Experimentally, NbC (Fm-3m) has a shear modulus of 167 GPa (average shear modulus), a Young's modulus of 580 GPa, a Poisson's ratio of 0.22 (cubic, 293 K), a C11 of 620 GPa (rock salt, single crystal) and a C12 of 200 GPa (rock salt, single crystal).
Task: estimate the SCAN result for rock salt NbC [Fm-3m].
Answer: aggregate shear modulus 217 GPa, polycrystalline Young's modulus E 529 GPa, ν (polycrystalline) 0.220, c11 690 GPa, c12 127 GPa and c13 127 GPa

Experiment gives CsBr (Pm-3m) a zone-centre LO phonon of 113 cm⁻¹ (CsCl type).
Task: estimate the B3LYP result for CsCl-type CsBr [Pm-3m].
Answer: highest phonon frequency as q → 0 including the nonanalytic term 97.7 cm^-1 and zone-center LO phonon frequency 97.7 cm^-1

Task: estimate the r2SCAN, with HSE06's ε∞ result for orthorhombic CuGeO3 [Pmma].
Answer: ε(0) 6.5

Experimentally, CdSiP2 (I-42d) has a = 5.678 Å.
Q: What does DFT (LDA) give for CdSiP2 [I-42d]?
A: The length of lattice vector a is 5.587 Å and the c lattice constant is 10.457 Å.

Q: What does r2SCAN0 give for chalcopyrite MgSiP2 [I-42d]?
A: The heat of formation is -0.55 eV per atom.

Task: estimate the r2SCAN0 result for Pr2Te4O11 [C2/c].
Answer: heat of formation -1.94 eV per atom

Experiment gives FeBiO3 (R3c) a bulk modulus of 100 GPa (powder, synchrotron XRD in a diamond anvil cell at room temperature).
Q: What does HSEsol, Reuss's bound, as under hydrostatic pressure give for α-FeBiO3?
A: The incompressibility is 111 GPa.

Experiment gives MgTe (P63mc) a band gap of 3.49 eV (β, wurtzite, direct).
Q: What does rev-vdW-DF2 give for wurtzite MgTe [P63mc]?
A: The theoretical Eg^dir is 2.35 eV.

Experiment gives K (Im-3m) a volume of 71.77 Å³/atom (66 K, diffraction).
Q: What does PBEsol, at 300 K with vibrations, on the crystal relaxed again in that give for K [Im-3m]?
A: The volume per atom is 75.2 Å^3/atom.

In the lab, TiSrO3 (Pm-3m) shows a highest zone-centre phonon of 546.1 cm⁻¹ (cubic perovskite, single crystal, 300 K, FTIR reflectivity).
Q: What does hybrid DFT (HSE06) give for tausonite (TiSrO3) (remark: without LO-TO splitting)?
A: The highest-frequency Γ mode without LO–TO splitting is 536 cm^-1.

In experiments on RhGa3 (P42/mnm), a = 6.481, c = 6.527 Å (powder XRD).
Q: What does r2SCAN+rVV10 give for RhGa3 [P42/mnm]?
A: The length of lattice vector a is 6.468 Å and the c lattice constant is 6.532 Å.

Task: estimate the DFT (LDA) result for Al3Ni2Ce [P6/mmm].
Answer: volume per atom 15.4 Å^3/atom

Measurements on Al5Er3O12 (Ia-3d) find a volume of 10.78 Å³/atom (293 K, diffraction).
Q: What does PBE+D3 give for Al5Er3O12 [Ia-3d]?
A: The volume per atom is 10.7 Å^3/atom.

Task: estimate the revPBE+D3 result for Ni2P [P-62m].
Answer: total magnetic moment per atom 0.00 μB per atom

In the lab, AgAsSe2 (R-3m) shows a volume of 22.54 Å³/atom (diffraction).
Task: estimate the BLYP result for AgAsSe2 [R-3m].
Answer: volume per atom 23.7 Å^3/atom

Experimentally, Co2TiGa (Fm-3m) has a formation enthalpy of -217 kJ/mol (give or take 0.027, at 298 K, by direct synthesis calorimetry).
Q: What does optB88-vdW give for Co2TiGa [Fm-3m]?
A: The heat of formation is -0.52 eV per atom.

In experiments on Fe3Si (Fm-3m), the shear modulus is 88 GPa (experimental value quoted from Rausch and Kayser), the Young's modulus is 200 GPa (polycrystal, 293 K, flexural resonance), the C11 is 232 GPa (single crystal, 293 K, ultrasonic) and the C12 is 156 GPa (single crystal, 293 K, ultrasonic).
Task: estimate the PBE+D3 result for Fe3Si [Fm-3m].
Answer: aggregate shear modulus 110 GPa, polycrystalline Young's modulus E 282 GPa, ν (polycrystalline) 0.287, c11 302 GPa, c12 180 GPa and c13 180 GPa

In the lab, CdSe (P63mc) shows a refractive index of 2.5 (infrared transparency range) and a size of the birefringence of 0.0195 (single crystal, at 2600 nm).
Task: estimate the r2SCAN+rVV10 with independent particles and HSE06's gap result for wurtzite CdSe [P63mc] (structure from r2SCAN with the rVV10 vdW correction) (remark: at long wavelengths).
Answer: RI 2.47 and birefringence Δn 0.00955

When ZnTe (F-43m) is measured, the cohesive energy is 109 kcal/mol.
Q: What does DFT (r2SCAN) give for zinc blende ZnTe?
A: The E_coh is 2.43 eV per atom.

In the lab, Cd3P2 (P42/nmc) shows a band gap of 0.55 eV (tetragonal).
Q: What does HSE06+D3 give for α-Cd3P2?
A: The theoretical bandgap energy is 0.79 eV.

Experimentally, NiBa3Sb2O9 (P63mc) has a = 5.837, c = 14.392 Å (hexagonal elpasolite, X-ray diffraction).
Q: What does DFT-PBEsol give for 6H-B phase of NiBa3Sb2O9?
A: The length of lattice vector a is 5.772 Å and the c lattice constant is 14.307 Å.

Task: estimate the BLYP result for In3CuK2Se6 [C2/c] (remark: it relaxed far from the starting structure).
Answer: heat of formation -0.81 eV per atom

Experiment gives Bi4Pb7Se13 (C2/m) an optical gap of 0.23 eV (at an unstated temperature, by diffuse reflectance).
Task: estimate the r2SCANh result for Bi4Pb7Se13 [C2/m] (structure from r2SCAN with the rVV10 vdW correction).
Answer: theoretical Eg^dir 1.15 eV

Measurements on SiC (F-43m) find a highest zone-centre phonon of 797.5 cm⁻¹ (3C (zinc blende), 292 K, FTIR reflectance).
Task: estimate the vdW-DF-cx result for zinc blende SiC (remark: without LO-TO splitting).
Answer: highest-frequency Γ mode without LO–TO splitting 783 cm^-1

Task: estimate the HSE06+D3 result for spinel Cr2HgS4 (remark: D3 may have made this false; without LO-TO splitting).
Answer: highest-frequency Γ mode without LO–TO splitting 405 cm^-1

Experiment gives Ti2La2O7 (P21) a volume of 12.65 Å³/atom (diffraction).
Task: estimate the rev-vdW-DF2 result for monoclinic Ti2La2O7.
Answer: volume per atom 12.7 Å^3/atom

Q: What does BEEF-vdW give for Cr3C2 [Pnma]?
A: The total magnetic moment per atom is 0.00 μB per atom.

In experiments on RhAs3 (Im-3), a = 8.443 Å.
Q: What does B3LYP give for RhAs3 [Im-3]?
A: The length of lattice vector a is 8.611 Å.

Q: What does DFT (LDA) give for Pt2Ce [Fd-3m]?
A: The volume per atom is 18.3 Å^3/atom.

Experimentally, SnCaO3 (Pnma) has a bulk modulus of 163 GPa (high-pressure diffraction).
Q: What does r2SCANh give for orthorhombic SnCaO3?
A: The incompressibility is 173 GPa.

In the lab, BaF2 (Fm-3m) shows a = 6.2 Å (cubic, 300 K).
Task: estimate the B3LYP result for cubic BaF2.
Answer: length of lattice vector a 6.265 Å

When CoSb3 (Im-3) is measured, a = 9.034 Å (skutterudite, 298 K).
Task: estimate the HSE06+D3 result for skutterudite CoSb3.
Answer: length of lattice vector a 8.863 Å